{"formula": "fcc Al", "case": "(110) surface plane, 11.4-Å-thick slab", "lab value": "work function 4.28 eV (fcc, (110) face)", "xc": "WC", "E_vac − E_F [eV]": 4.17}
{"formula": "NaAgClBr", "sg": "R3m", "case": "(11-20) surface plane, 4.1-Å-thick slab", "xc": "DFT-LDA", "conduction band minimum below the vacuum level [eV]": 3.17}
{"formula": "WN", "sg": "P63mc", "case": "(10-10) surface plane, 5.0-Å-thick slab", "lab value": "WN (phase not stated): work function 5 eV", "xc": "DFT (PBEsol)", "E_vac − E_F [eV]": 5.01}
{"formula": "IrPd3", "sg": "P-3m1", "case": "(10-10) surface plane, 9.4-Å-thick slab", "xc": "rVV10", "density of states N(E) averaged over approximately E_F ± 0.2 eV [states/eV per atom]": 1.678}
{"formula": "ordered Cd0.5Zn0.5O", "sg": "Pmm2", "case": "neutral vacant Zn site, +1% biaxial epitaxial strain on (100) (ordered-phase indexing), 32-atom simulation cell, elemental phases as reference", "xc": "DFT (PBE)", "formation energy E_f [eV]": 5.28}
{"formula": "Ba3NiTa2O9", "sg": "P-3m1", "case": "neutral Ta self-interstitial, 30-atom simulation cell", "xc": "rSCAN", "net magnetic moment of the simulation cell (spin only) [μB]": 2.92, "largest local spin magnetic moment μ_spin [μB]": 1.608}
{"formula": "RhF3", "sg": "R-3c", "case": "(11-20) surface, 12.2 Å film", "xc": "DFT (PBEsol)", "mean nearest-neighbour (NN) spacing [Å]": 1.950, "slab thickness between the outermost nuclei [Å]": 11.84, "shortest interatomic distance [Å]": 1.872}
{"formula": "Cd2Hg3SeTe4", "sg": "Imm2", "case": "(100) surface, 9.1 Å film", "xc": "DFT (PBEsol)", "E_vac − E_VBM [eV]": 5.11}
{"formula": "VTiSi2", "sg": "Cmmm", "xc": "DFT (PBEsol)", "unit cell dimension a [Å]": 3.436, "lattice parameter b [Å]": 4.195, "unit cell dimension c [Å]": 7.424, "crystal density [g/cm3]": 4.810, "mean nearest-neighbour (NN) spacing [Å]": 2.504, "shortest interatomic distance [Å]": 2.478}
{"formula": "MoVTe4", "sg": "P-6m2", "case": "neutral vacant vanadium site, 24-atom simulation cell", "xc": "DFT-LDA", "density of states N(E) averaged over approximately E_F ± 0.4 eV [states/eV per atom]": 0.442, "net magnetic moment of the simulation cell (spin only) [μB]": 0.000, "largest local spin magnetic moment μ_spin [μB]": 0.000}
{"formula": "FeCoNi", "sg": "I4mm", "xc": "EAM (force field)", "elastic modulus C44 [GPa]": 109.4}
{"formula": "SrInAl2Sb", "sg": "P3m1", "case": "Sn-on-In substitution, Sn doping level: 16.7%", "xc": "DFT (PBEsol)", "unit cell dimension a [Å]": 4.548, "unit cell dimension c [Å]": 7.716, "avg. dopant–NN distance (4 neighbors) [Å]": 2.731, "ΔV_atom/V_atom [%]": -0.035}
{"formula": "PtCuSn2", "sg": "P-3m1", "case": "(10-10) surface, 14.2 Å film", "xc": "DFT (PBE)", "E_vac − E_F [eV]": 4.38}
{"formula": "BiSbSeTe2", "sg": "C2/m", "case": "nanosheet, 2-layer", "xc": "r2SCAN+D4", "conduction band minimum below the vacuum level [eV]": 4.42}
{"formula": "Cu7Ni", "sg": "Fm-3m", "case": "neutral Ni vacancy, 32-atom cell", "xc": "SCAN", "density of states N(E) averaged over approximately E_F ± 0.4 eV [states/eV per atom]": 0.363}
{"formula": "GeI2", "case": "nanosheet", "xc": "DFT (PBE)", "computed largest eigenvalue gap in the neighborhood of the Fermi level [eV]": 2.109, "computed energy of the lowest unoccupied state relative to the highest occupied state [eV]": 2.109}
{"formula": "InGaS3", "sg": "Cm", "case": "Ti substituting for Ga, 16.7% Ti", "xc": "optB88-vdW", "net magnetic moment of the simulation cell (spin only) [μB]": 0.925, "largest local spin magnetic moment μ_spin [μB]": 0.666}
{"formula": "Na5LiC6", "sg": "Imm2", "case": "(010) surface, 6.1 Å film", "xc": "GLLB-SC", "computed smallest direct gap [eV]": 6.878}
{"formula": "NiSb2", "case": "film with its surfaces parallel to the (100) planes, ~10 Å thick", "xc": "DFT (PBE)", "density of states N(E) averaged over approximately E_F ± 0.2 eV [states/eV per atom]": 0.352}
{"formula": "InSe", "sg": "P-1", "lab value": "InSe (phase not stated): density 5.55 g/cm³", "xc": "PBE+D3(BJ)", "unit cell dimension a [Å]": 4.127, "lattice parameter b [Å]": 4.502, "unit cell dimension c [Å]": 6.270, "crystal density [g/cm3]": 6.256, "mean nearest-neighbour (NN) spacing [Å]": 2.683, "average distance between In and its 4 nearest neighbours [Å]": 2.727}
{"formula": "SrIn2As2", "sg": "P63/mmc", "case": "Si substituting for As, 1 in 12", "xc": "DFT (PBEsol)", "remark": "doubtful: the moment doesn't fit the electron count, so bands are partly filled on this k-mesh", "net magnetic moment of the simulation cell (spin only) [μB]": 0.552, "largest local spin magnetic moment μ_spin [μB]": 0.032}
{"formula": "PtNiGeSi", "sg": "Pmn21", "case": "(100) surface plane, 7.1-Å-thick slab", "xc": "DFT (PBE)", "E_vac − E_F [eV]": 4.73}
{"formula": "Li6ZnO4", "sg": "P42/nmc", "case": "neutral interstitial H, 44 atoms per supercell, pure elements as reference", "xc": "MACE-MPA-0 (machine-learned potential)", "formation energy E_f [eV]": 0.35}
{"formula": "LaRhGe3", "sg": "I4mm", "case": "(100) surface, 4.5 Å film", "xc": "DFT (r2SCAN)", "remark": "doubtful: it includes the strain energy of another functional's geometry", "γ_surf [J/m²]": 1.09}
{"formula": "InGaSeTe", "sg": "P-6m2", "case": "Sn-on-Ga substitution, ε_biaxial = -0.5%, strain plane (0001) in the ordered-cell basis, doping level 1/8", "xc": "PBEsol+D3", "remark": "doubtful: it includes the strain energy of another functional's geometry", "substitutional energy [eV]": 1.01}
{"formula": "ScSbSe2Te", "sg": "R3m", "case": "nanosheet, layer count 1", "xc": "hybrid DFT (HSE06)", "computed E_gap [eV]": 0.96}
{"formula": "CoB", "sg": "Pnma", "case": "(010) surface plane, 7.6-Å-thick slab", "xc": "WC", "remark": "doubtful", "density of states N(E) averaged over approximately E_F ± 0.2 eV [states/eV per atom]": 0.301}
{"formula": "GaSb", "sg": "I-4m2", "case": "(100) surface plane, 8.2-Å-thick slab", "xc": "DFT (r2SCAN)", "density of states N(E) averaged over approximately E_F ± 0.2 eV [states/eV per atom]": 0.387}
{"formula": "SnGeS2Se2", "sg": "C2/m", "xc": "rev-vdW-DF2", "volume per atom [Å³ per atom]": 23.5}
{"formula": "Si5C3", "sg": "Cm", "xc": "DFT (PBEsol)", "shortest interatomic distance [Å]": 1.577}
{"formula": "In4TeSe2S", "sg": "P3m1", "case": "neutral vacant Te site, 32-atom simulation cell", "xc": "HSE06@PBE", "computed largest eigenvalue gap in the neighborhood of the Fermi level [eV]": 0.725, "computed energy of the lowest unoccupied state relative to the highest occupied state [eV]": 0.725}
{"formula": "Fe2VN3", "sg": "P3m1", "case": "(11-20) surface plane, 6.0-Å-thick slab", "xc": "DFT (PBE)", "remark": "doubtful: it includes the strain energy of another functional's geometry", "γ_surf [J/m²]": 1.59}